{"compound": "rhombohedral Ti-Cr compound Ti3Cr2", "space_group": "R-3m, No. 166", "method": "DFT-r2SCAN", "remark": "without LO-TO splitting", "highest phonon wavenumber at q = 0 (without LO–TO splitting) [cm⁻¹]": 294}
{"compound": "monoclinic Pd-Pt-Pb compound Pd3PtPb4", "space_group": "Pm, No. 6", "method": "DFT-PBEsol", "cell volume per atom [Å3/atom]": 20.7}
{"compound": "tetragonal hafnium zirconium niobium silicide (HfZrNb2Si2)", "space_group": "I4mm, No. 107", "method": "DFT-PBEsol", "remark": "without LO-TO splitting", "highest phonon wavenumber at q = 0 (without LO–TO splitting) [cm⁻¹]": 363}
{"compound": "triclinic HgGaAlTe3Se", "space_group": "P1, No. 1", "method": "r²SCAN+D3(BJ)", "hole effective mass (harmonic mean over directions) [m_0]": 0.284}
{"compound": "spinel CdIn2O4", "space_group": "Fd-3m, No. 227", "system": "under biaxial strain of +1.2% in the (111) plane", "method": "DFT-r2SCAN", "calculated E_g^dir [eV]": 1.565}
{"compound": "tetragonal Ba2CdSe2F2", "space_group": "P-4m2, No. 115", "method": "DFT (LDA)", "average electron effective mass [m_0]": 0.27}
{"compound": "tetragonal beryllium mercury sulfide (BeHg3S4)", "space_group": "I-42m, No. 121", "method": "r²SCAN0+SOC", "calculated electronic band gap [eV]": 2.29}
{"compound": "tetragonal barium zinc silver silicide (BaZn2AgSi)", "space_group": "I4mm, No. 107", "method": "WC", "calculated electronic band gap [eV]": 0.00}
{"compound": "Cu3AgCl4", "space_group": "I-42m", "method": "DFT-PBEsol", "average electron effective mass [m_0]": 0.18}
{"compound": "orthorhombic Ti-Ag-Zn-In compound TiAgZnIn", "space_group": "Cmm2, No. 35", "method": "DFT-HSE06", "average DOS within approximately ±0.4 eV of the Fermi level [states/eV per atom]": 0.419}
{"compound": "monoclinic Pb5SeTe4", "space_group": "C2/m, No. 12", "method": "GFN1-xTB (tight binding)", "isotropic shear modulus μ (Hill approximation) [GPa]": 49.31, "Young's modulus (Voigt–Reuss–Hill average) [GPa]": 126.2, "Poisson's ratio (Hill)": 0.279, "aggregate compressional wave velocity V_P [km s⁻¹]": 4.170, "transverse elastic wave velocity in the polycrystal [km s⁻¹]": 2.308, "Debye temperature Θ_D from the average sound velocity [K]": 248.7}
{"compound": "monoclinic Ba5N2S2", "space_group": "C2/m, No. 12", "method": "DFT-HSE06", "hole effective mass (harmonic mean over directions) [m_0]": 2.103, "isotropic shear modulus μ (Hill approximation) [GPa]": 15.15, "Young's modulus (Voigt–Reuss–Hill average) [GPa]": 40.36, "highest Γ-point phonon frequency of the simulation cell [cm⁻¹]": 352.4, "Poisson's ratio (Hill)": 0.332, "aggregate compressional wave velocity V_P [km s⁻¹]": 3.537}
{"compound": "trigonal Co-Au-In compound CoAuIn3", "space_group": "P3m1, No. 156", "system": "at a pressure of 6 GPa", "method": "MS2", "average DOS within approximately ±0.2 eV of the Fermi level [states/eV per atom]": 0.309}
{"compound": "cubic Ti-Ru-Ni-Al compound TiRuNiAl", "space_group": "F-43m, No. 216", "method": "DFT-r2SCAN", "E_f [eV/atom]": -0.73}
{"compound": "MgCdS2", "space_group": "R3m", "system": "+1.5% biaxial strain in the (0001) plane, other dimensions held", "method": "DFT-PBEsol", "calculated E_g^dir [eV]": 1.740}
{"compound": "tetragonal Pb4SSe2Te", "space_group": "P4/mmm, No. 123", "method": "DFT-HSE06", "calculated electronic band gap [eV]": 0.51}
{"compound": "V4Fe3W", "space_group": "Im-3m", "method": "DFT-r2SCAN", "remark": "doubtful", "net magnetization [μB per atom]": 0.28}
{"compound": "monoclinic Ge3SnO8", "space_group": "C2/m, No. 12", "method": "DFT-r2SCAN", "calculated electronic band gap [eV]": 2.04}
{"compound": "monoclinic ZnCd2C3N6", "space_group": "C2/m, No. 12", "system": "under biaxial strain of -1% in the (010) plane", "method": "DD-RSH-CAM", "calculated E_g^dir [eV]": 4.675}
{"compound": "orthorhombic indium gallium sulfide (InGaS3)", "space_group": "Cmc21, No. 36", "system": "under biaxial strain of +1.5% in the (010) plane", "method": "HSE06+D3", "calculated E_g^dir [eV]": 2.774, "total energy per atom referenced to zero strain [meV/atom]": 4.115, "average of the two in-plane principal stresses (tension taken as positive) [GPa]": 1.973, "measured": "unstrained InGaS3 (P61): band gap 2.73 eV (imaging spectroscopic ellipsometry)"}
{"compound": "tetragonal LaScO2Te", "space_group": "I4mm, No. 107", "method": "DFT-HSE06", "E_f [eV/atom]": -3.03}
{"compound": "InAl2P2As", "space_group": "I-4m2", "method": "GFN1-xTB (tight binding)", "lowest zone-center optical phonon frequency (negative if imaginary) [cm⁻¹]": 58.90}
{"compound": "In2SbP", "space_group": "Cm", "method": "PET-MAD-S 1.6 (machine-learned potential)", "bulk modulus B_0 [GPa]": 52}
{"compound": "9R-BaRuO3", "system": "strained +5.4% in shear between [1-100] and [11-20]", "method": "PET-OMat-S (machine-learned potential)", "total energy per atom referenced to zero strain [meV/atom]": 5.973, "τ_shear [GPa]": 2.529}